Computed values

HSE06 hybrid DFT run on CuRhZrSc in F4̄3m, (001) biaxial strain, ε = +0.75% finished: atomic volume = 17 Å3/atom
DFT (PBEsol) run on AgYCs₂Br₆ in Fm3̄m finished: atomic volume = 34 Å3/atom
PET-OMat-S (machine-learned potential) run on AgGaSe2 in P-4m2, +2.4% uniaxial strain along [110] finished: atomic volume = 26 Å3/atom; vs experiment: unstrained AgGaSe2 (I-42d): volume 24.26 Å³/atom (diffraction)
revTPSS run on NiCoTa in Imma finished: atomic volume = 12 Å3/atom
DFT (PBEsol) run on SnTa₃ in P4/mmm finished: atomic volume = 18 Å3/atom; vs experiment: SnTa3 (Pm-3n): volume 18.36 Å³/atom (diffraction)
DFT (PBEsol) run on GaBNP in P3m1, (101̄0) biaxial strain, ε = -4.5% finished: atomic volume = 11 Å3/atom
HSE06 hybrid DFT run on Sn₂NbCa₃O₉ in P3̄m1 finished: atomic volume = 13 Å3/atom
r²SCAN+SOC run on SnHf₂Sb₃ in P4̄m2 finished: atomic volume = 24 Å3/atom
PET-OMat-S (machine-learned potential) run on AlRbSe₂ in R3̄m finished: atomic volume = 26 Å3/atom
PET-OMAD-S (machine-learned potential) run on W₃Ta₂Ti in Cmm2 finished: atomic volume = 16 Å3/atom
HSE06 hybrid DFT run on TlHg₂LiSe₂O₂ in C2 finished: atomic volume = 21 Å3/atom
OFR2 run on GaCuRhCa₂ in Imm2, pressurized to 2 GPa finished: atomic volume = 20 Å3/atom
PBEsol+D3(BJ) run on MgTe in R3̄m finished: atomic volume = 30 Å3/atom; vs experiment: MgTe (P63mc): volume 32.42 Å³/atom (diffraction)
DFT (PBEsol) run on ordered Al₀.₂Ga₀.₈As in R3m finished: atomic volume = 23 Å3/atom
SCAN+rVV10 run on GaInS₂Te in Cc finished: atomic volume = 28 Å3/atom
r2SCAN meta-GGA run on Cs₅HF₄ in C2/m finished: atomic volume = 28 Å3/atom
DFT-LDA run on YNiZn4 in P-6m2 finished: atomic volume = 15 Å3/atom
DFT (PBEsol) run on SrW2O6 in C2/m, -0.5% biaxial strain in the (001) plane finished: atomic volume = 14 Å3/atom
MACE-MPA-0 (machine-learned potential) run on Al₃Cu₄Ru in P3m1 finished: atomic volume = 14 Å3/atom
HISS run on Au₃RhHf₂ in P4mm, +0.5% strain applied along the [110] axis finished: atomic volume = 18 Å3/atom
DFT (PBEsol) run on PNO in P3₂ finished: atomic volume = 11 Å3/atom
DFT (PBEsol) run on Cu₈Se₃O in F4̄3m finished: atomic volume = 20 Å3/atom
HSE06 hybrid DFT run on GaPtNiCa₂ in Imm2, pressurized to 1.5 GPa finished: atomic volume = 20 Å3/atom
revTPSS run on K2Pt3Se4 in Fmmm finished: atomic volume = 26 Å3/atom